Simulation summary

At the HSE06 level, rhombohedral BeNa$_4$P$_2$ (space group R$\bar{3}$m) shows a theoretical electronic band gap of 1.67 eV. At the r2SCAN+U level, rhombohedral BaF$_6$Ni (space group R$\bar{3}$m) shows a theoretical minimum direct band gap of 2.40 eV. According to r2SCAN, LiNiO2 (space group Imma) has a density of 4.88 g/cm³ and a cohesive energy (E$_{coh}$) of 4.52 eV per atom. Experimentally, LiNiO2 (layered, R-3m) has a density of 4.7 g/cm³. At the PBE level, cubic C$_2$CsRe (space group Fd$\bar{3}$m) shows a formation energy from the elements of 0.44 eV per atom. According to HSE06, hexagonal Li$_2$O$_2$ (space group P$\bar{6}$2m) has a theoretical minimum direct band gap of 5.20 eV. In experiments on Li2O2 (P63/mmc), the optical gap is 3.0 eV (powder, 295 K, UV/Vis diffuse reflectance). At the HSE06 level, brannerite-type ZnV2O6 (space group C2/m) shows a theoretical electronic band gap of 3.82 eV. Measurements on it find a band gap of 2.09 eV (powder, diffuse reflectance). According to r2SCAN, orthorhombic Co$_4$CsIS$_4$ (space group Cmmm) (remark: the magnetic order is undecided) has a magnetic moment per atom of 0.24 μB/atom. At the r2SCAN level, kieserite-type MgSeO$_4$·H$_2$O shows a bulk modulus of 51 GPa.